Calculated properties

## AlGaO3 [P2_1, #4], -0.75% uniaxial deformation along [100]
HSE06@PBE results
theoretical bandgap: 5.20 eV
lab value: AlGaO3 (alloy, R-3c): band gap = 6.45 eV (film, XPS energy-loss onset)

## Au8In3Bi [P-6m2]
DFT-r2SCAN results
volume per atom: 20.0 Å³ per atom

## AlGa2InP4 [P-4m2, #115]
MACE-MPA-0 (machine-learned potential) results
enthalpy of formation: -0.42 eV per atom

## AuCs3Te [P6_3/mmc, #194]
HSE06@PBE results
theoretical minimum direct energy gap: 2.705 eV

## HgCdSTe [R3m], +1.5% biaxial strain in the (10-10) plane
Stillinger-Weber (force field) results
strain-induced change in total energy: 3.391 meV/atom
mean in-plane normal stress in the tension-positive convention: 1.236 GPa

## C4TaV3 [Pm-3m, #221]
DFT-PBE results
volume per atom: 9.7 Å³ per atom

## InLiMg6O8 [P4/mmm, #123]
DFT-PBE results
theoretical bandgap: 2.22 eV

## HfSb2SrTe2 [P4mm, #99], (100) biaxial strain, ε = -0.75%
DFT-PBE results
theoretical bandgap: 0.00 eV

## ordered ZnS0.5Se0.5 [F-43m, #216]
HSE06@PBE results
theoretical bandgap: 2.45 eV

## BIn2N4Sc [P3m1, #156]
DFT-r2SCAN results
volume per atom: 13.1 Å³ per atom

## B2 AlRh
DFT-PBEsol results
electronic DOS in a window of about ±0.2 eV centered on the Fermi energy: 0.266 states/eV per atom
average band velocity magnitude at EF: 5.735 10⁵ m/s
Voigt–Reuss–Hill shear modulus: 100.3 GPa
Hill Young's modulus EH: 260.2 GPa
second-order elastic constant C11: 315.4 GPa
second-order elastic constant C12: 162.3 GPa

## Se2W, two-dimensional crystal, +1.2% in-plane biaxial strain
GFN1-xTB (tight binding) results
theoretical bandgap: 0.00 eV

## ordered Ga0.5Al0.5Sb [Pm, #6], -0.8% uniaxial deformation along [010]
DFT-PBEsol results
first-shell Ga bond distance (max.): 2.657 Å
average Poisson strain: 0.201 %

## CdCrSTe [P3m1, #156], +1% uniaxial deformation along [1-100], cell otherwise fixed
DFT-PBEsol results
average nearest-neighbor distance: 2.640 Å
minimum first-shell coordination distance d_min of Te: 2.732 Å
first-shell Te bond distance (max.): 3.075 Å

## Si2GeO6 [C2]
HSE06@PBE results
theoretical bandgap: 6.58 eV

## Cl6TiV [P-31m, #162]
vdW-DF-cx results
electronic DOS in a window of about ±0.2 eV centered on the Fermi energy: 0.670 states/eV per atom
degree of spin polarisation around EF: 73.27 %
largest atomic spin magnetic moment: 1.828 μ_B